Calculated properties

calcium metavanadate (C2/m) by DFT-PBEsol -> length of lattice vector b 3.613 Å, c 7.165 Å, calculated density 2.931 g/cc, average nearest-neighbor distance 1.772 Å, lattice angle β of the conventional cell 101.1 degrees, avg. distance from V to its 5 NNs 1.815 Å; vs experiment: a = 10.049, b = 3.671, c = 7.033 Å (powder XRD, on the paper's own axes)
ScAl3O6 (R-3) by DFT-r2SCAN -> atomic volume 9.7 Å³/atom
AlInLaGe2 (P3m1), at the lattice parameters of SrInAlGe2 by DFT-r2SCAN -> phonon-limited in-plane resistivity ρab at 300 K 45.67 μΩ-cm, c-axis electron-phonon resistivity at 300 K 107.2 μΩ-cm, EPC constant λ 0.693, 300 K electron mean free path 3.516 nm
ordered InSe2.5S0.5 (P1), +2% [001] uniaxial strain, lateral dimensions fixed by DD-r²SCANH -> theoretical electronic band gap 1.62 eV
chalcostibite CuSbS2 (Pnma), +2.4% uniaxial strain along [100] by DFT-PBEsol -> softest optical mode frequency at q = 0 (negative if unstable) 32.74 cm-1
BaNiGa2 (R-3m), on the lattice of BaIrGa2 by rev-vdW-DF2 -> electronic DOS in a window of about ±0.2 eV centered on the Fermi energy 0.814 states/eV per atom, mean Fermi speed 4.067 10⁵ m/s
Sr4Te3 (R-3m), 2 GPa by PET-OMat-S+D3(BJ) (machine-learned potential) -> atomic volume 37.1 Å³/atom
SnMnNa2Cl6 (R3), at the lattice parameters of Na2MnSnBr6 by DFT-HSE06 (remark: without LO-TO splitting) -> highest optical phonon frequency at Γ 242 cm-1
ordered ZnSn0.5Ge0.5N2 (Pc) by DFT-HSE06 -> calculated density 6.337 g/cc, average nearest-neighbor distance 1.927 Å, cell parameter a 5.326 Å, length of lattice vector b 5.654 Å, c 8.461 Å, lattice angle β of the conventional cell 128.9 degrees
WTiS2Te2 (P-6m2), -2% uniaxial deformation along [11-20] by DFT (LDA) -> largest atomic spin magnetic moment 0.080 Bohr magnetons
Sr2ZnTe2F2 (P-4m2), +1.2% biaxial strain in the (100) plane by DFT-r2SCAN -> c 9.453 Å, calculated density 5.183 g/cc, average nearest-neighbor distance 2.577 Å, shortest Te nearest-neighbour distance 2.670 Å, maximum first-shell Te–neighbour separation r_max 2.686 Å, out-of-plane strain ε⊥ for the (100) orientation -0.632 %
Rh7W (Fm-3m) by rev-vdW-DF2 -> electronic DOS in a window of about ±0.2 eV centered on the Fermi energy 0.952 states/eV per atom
ordered AuAlS0.5Te0.5Se (C2) by DFT-PBEsol (remark: doubtful) -> harmonic average of the effective mass of holes over crystal directions 0.603 m_0
HfSi4C3Ge2 (Cm) by HSE12 -> theoretical electronic band gap 0.00 eV
ordered SrRu2SiAs0.5P0.5 (Amm2), -3% uniaxial deformation along [010] by optB88-vdW -> electronic DOS in a window of about ±0.2 eV centered on the Fermi energy 0.456 states/eV per atom
silver bismuth ditelluride (R-3m) by DFT-PBEsol -> atomic volume 28.1 Å³/atom; vs experiment: AgBiTe2 (P-3m1): volume 29.89 Å³/atom (diffraction)
GaAgCsFrF6 (F-43m) by DFT-r2SCAN -> effective mass of electrons 0.44 m_0
ordered Ca2N2Se0.5S0.5 (C2) by DFT-PBEsol -> electronic DOS in a window of about ±0.4 eV centered on the Fermi energy 0.539 states/eV per atom, GH 26.03 GPa, E_VRH 67.20 GPa, highest Γ-point phonon frequency of the simulation cell 1570 cm-1, mixing enthalpy with respect to C2/c Ca2N2S and C2/c Ca2N2Se 2.666 meV/atom, Poisson's ratio (Hill) 0.291
AgLaOSe (P4/nmm), +1% uniaxial deformation along [001] by DFT-r2SCAN -> average lateral strain -0.248 %
distorted 1T-niobium(IV) telluride by r²SCAN+D3(BJ) -> atomic volume 26.4 Å³/atom; vs experiment: volume 26.20 Å³/atom (diffraction)
lanthanum(III) sulfide (Pnma) by HISS -> theoretical electronic band gap 2.08 eV; vs experiment: La2S3 (phase not stated): band gap 2.91 eV
PbCsCO3F (P-6m2), (0001) biaxial strain, ε∥ = +1.5%, ε⊥ = 0 by DFT-r2SCAN -> elastic strain energy 2.861 meV/atom, half-trace of the in-plane stress tensor (compression negative) 1.620 GPa
3R-niobium disulphide by DFT (LDA) -> electronic DOS in a window of about ±0.2 eV centered on the Fermi energy 0.941 states/eV per atom, mean Fermi speed 2.289 10⁵ m/s
AlZnNi3Ca (P2/m) by DFT-PBEsol -> atomic volume 14.5 Å³/atom
ordered Mg2.5Cd0.5Pt2Au (I4/mmm) by DFT-PBEsol -> theoretical electronic band gap 0.00 eV
CuKCs4O2Se (P4/mmm) by DFT (LDA) (remark: doubtful: it includes the strain energy of another functional's geometry) -> formation energy from the elements -1.20 eV atom⁻¹
Hf2ZrSSe5 (P3m1) by r²SCAN+D3(BJ) -> harmonic average of the effective mass of holes over crystal directions 0.287 m_0
Mg2ZnIn (Cmmm) by DFT-PBEsol (remark: without LO-TO splitting) -> highest optical phonon frequency at Γ 293 cm-1
Ti2SnS5Se (Cm) by rVV10 -> formation energy from the elements -1.04 eV atom⁻¹
BeZn3SeTe3 (Amm2) by DFT-r2SCAN -> formation energy from the elements -0.60 eV atom⁻¹
Cs3Au2I (Immm), -3% uniaxial strain along [001] by DFT-r2SCAN -> softest optical mode frequency at q = 0 (negative if unstable) 24.54 cm-1
AlAuZr (F-43m), under biaxial strain of +2% in the (001) plane by WC -> theoretical min. direct gap 0.333 eV